1. cubic Na6AsPO8 (#195), pressurized to 5 GPa: HSE06@PBE calculated band gap E_g 5.6 eV
2. orthorhombic Zr2N2S (#71): HSE06@PBE calculated band gap E_g 3.0 eV; vs experiment: Zr2N2S (P63/mmc): optical gap 2.9 eV (film, nanostructure, 99 nm, ellipsometry)